We ran r²SCAN on Zr2P3S (P4mm) and found that its enthalpy of formation is -1.2 eV/atom.
We ran isotropic Eliashberg theory in PBEsol on CuHg4 (Im-3m, cubic) and found that its isotropic Eliashberg Tc is 2.5 K.
When CoTaTe2 (P3m1, trigonal) is calculated with r²SCAN+rVV10, the D_calc is 8.69 g/cm3 and the cohesive energy of the solid is 4.97 eV/atom.
We ran r²SCAN+rVV10 on NiBi6Br (Cm, monoclinic) and found that its square root of the Fermi-surface average of v_F² is 4.53 10⁵ m/s, its smallest principal plasma frequency is 0.89 eV, its resistivity × mean free path (ρλ) is 47.6 10⁻¹⁶ Ω m², its product of bulk resistivity and mean free path along the most favourable axis is 18.7 10⁻¹⁶ Ω m², its ρ × λ (worst-case axis) is 244.3 10⁻¹⁶ Ω m² and its largest principal plasma frequency is 3.56 eV.
We ran r²SCAN on Mg2ZnReN4 (Pmn21) and found that its mean atomic volume is 13 Å^3/atom.
When ZnAlSbTe (Cc, monoclinic) (wavelength: 2090) is calculated with at 2090 nm, r²SCAN carried to HSE06's gap by Miller's rule, the highest phase-matchable effective SHG coefficient at 2090 nm is 42.05 pm/V, the phase-matched figure of merit d_eff²/n³ at 2090 nm is 64.21 pm²/V², the d_powder(2090 nm) is 56.28 pm/V and the largest second-harmonic d coefficient for all-parallel polarisations at a fundamental wavelength of 2090 nm is 79.56 pm/V.
We ran HSE06 on Li3SbS3 (R3m, rhombohedral) and found that its theoretical bandgap is 3.5 eV.
When Hg3TiMoO2F8 (P1, triclinic) is calculated with HSE06, the theoretical smallest direct gap is 3.42 eV.
We ran r²SCAN on AuGa9 (R32, rhombohedral) and found that its mean atomic volume is 19 Å^3/atom.
We ran r²SCAN on NaZn4P3 (R-3m, rhombohedral) and found that its electronic dielectric constant is 9.82, its lowest optical phonon frequency ω_opt(Γ) is 47 cm⁻¹ and its highest Γ-point phonon frequency including LO–TO splitting is 363 cm⁻¹.
When β-pyrochlore CsW2O6 is calculated with r²SCAN, the enthalpy of formation is -2.3 eV/atom.
As measured, ZnGeP2 (I-42d) has a smallest direct gap of 2.34 eV (chalcopyrite, 298 K, at Gamma) and a density of 4.152 g/cm³ (chalcopyrite, X-ray). We ran HSE06 on chalcopyrite ZnGeP2 (I-42d, tetragonal) and found that its theoretical smallest direct gap is 2.06 eV, its D_calc is 4.13 g/cm3 and its energy relative to competing phases is -36 meV/atom.
When Ba2Cu2ZrS5 (C2/m, monoclinic) is calculated with r²SCAN+rVV10, the D_calc is 4.95 g/cm3, the energy relative to competing phases is -46 meV/atom and the cohesive energy of the solid is 5.11 eV/atom.
We ran r²SCAN+D4 on Cd2SeCl2 (P-3m1, trigonal) and found that its D_calc is 5.13 g/cm3 and its energy relative to competing phases is 44 meV/atom.
When AgNbMoO6 (P2_1, monoclinic) is calculated with PBE0, the theoretical smallest direct gap is 4.60 eV and the D_calc is 5.61 g/cm3.
We ran r²SCAN on NaSiC2 (P-3m1, trigonal) and found that its enthalpy of formation is 0.3 eV/atom.
We ran r²SCAN+rVV10 with independent particles and HSE06's gap, at long wavelengths on Zn2InSi2As5 (C222_1, orthorhombic) and found that its independent-particle birefringence Δn in the long-wavelength limit is 0.025 and its index of refraction n(λ → ∞) at the independent-particle level is 3.25.
We ran r²SCAN, of the electrons alone, at long wavelengths on TiO(OH)2 (Pbam, orthorhombic) and found that its real part of the refractive index is 2.256 and its Δn is 0.857.
We ran PBEsol on PbNb2CCl2 (P-3m1, trigonal) and found that its enthalpy of formation is -0.9 eV/atom.
When GeClF (P2_1/c, monoclinic) is calculated with r²SCAN+rVV10, the mean atomic volume is 21 Å^3/atom.
As measured, VO(OH)2 (duttonite, C2/c) has a density of 3.24 g/cm³ (calculated from X-ray cell). When VO(OH)2 (Cmcm, orthorhombic) is calculated with r²SCAN+D4, the D_calc is 3.41 g/cm3.
When CsZnAs (C2/m) is calculated with r²SCAN+rVV10 with independent particles and HSE06's gap, the high-frequency dielectric constant ε∞ in the independent-particle approximation is 6.79, the polarization anisotropy of the absorption onset is 0.73 eV, the theoretical maximum solar cell efficiency for a film 500 nm thick is 21.6 % and the α at λ = 589 nm is 1.92 per μm.
We ran r²SCAN with spin-orbit coupling, by independent particles and with the shift to HSE06's gap, at long wavelengths on AgAu3Se2 (R-3m, rhombohedral) (gap: HSE06, wavelength: 589, thickness: 500) and found that its index of refraction n(λ → ∞) at the independent-particle level with spin-orbit effects is 3.25 and its static birefringence Δn (IPA, with SOC) is 0.271.
When Mg3Al2Si6O18 (Cccm) is calculated with r²SCAN, the mean atomic volume is 13 Å^3/atom.
When ScCo2Si2 (I4/mmm) is calculated with r²SCAN, the width of the spectral range with hyperbolic behavior is 0.00 eV, the C*ab is 8, the perceptual lightness L* is 71, the CIELAB a* is 8, the b* color value (+ yellow, − blue) is 2 and the smallest principal value of ħω_p is 3.53 eV.
We ran r²SCAN on Ti2CN (C2/m, monoclinic) and found that its mean atomic volume is 10 Å^3/atom.
We ran HSE06 on KH4ClF4 (C2, monoclinic) and found that its theoretical bandgap is 7.8 eV.
When Na3W4O12 (Im-3) is calculated with r²SCAN, the enthalpy of formation is -2.3 eV/atom.
When ThMn2B6 (Immm, orthorhombic) is calculated with r²SCAN, the D_calc is 7.92 g/cm3, the energy relative to competing phases is 3 meV/atom, the cohesive energy of the solid is 6.07 eV/atom and the electronic DOS g(EF) is 0.30 per eV per atom.
In the lab, Se2Cl2 (P21/c) shows a volume of 29.72 Å³/atom (diffraction). When Se2Cl2 (P2_1/c, monoclinic) is calculated with r²SCAN+D4, the mean atomic volume is 30 Å^3/atom.
We ran r²SCAN on Na2Pd3In (R-3m, rhombohedral) and found that its bulk modulus B is 78 GPa.
We ran r²SCAN on HfBeB (P-6m2, hexagonal) and found that its electrical resistivity at 300 K is 11 uOhm cm.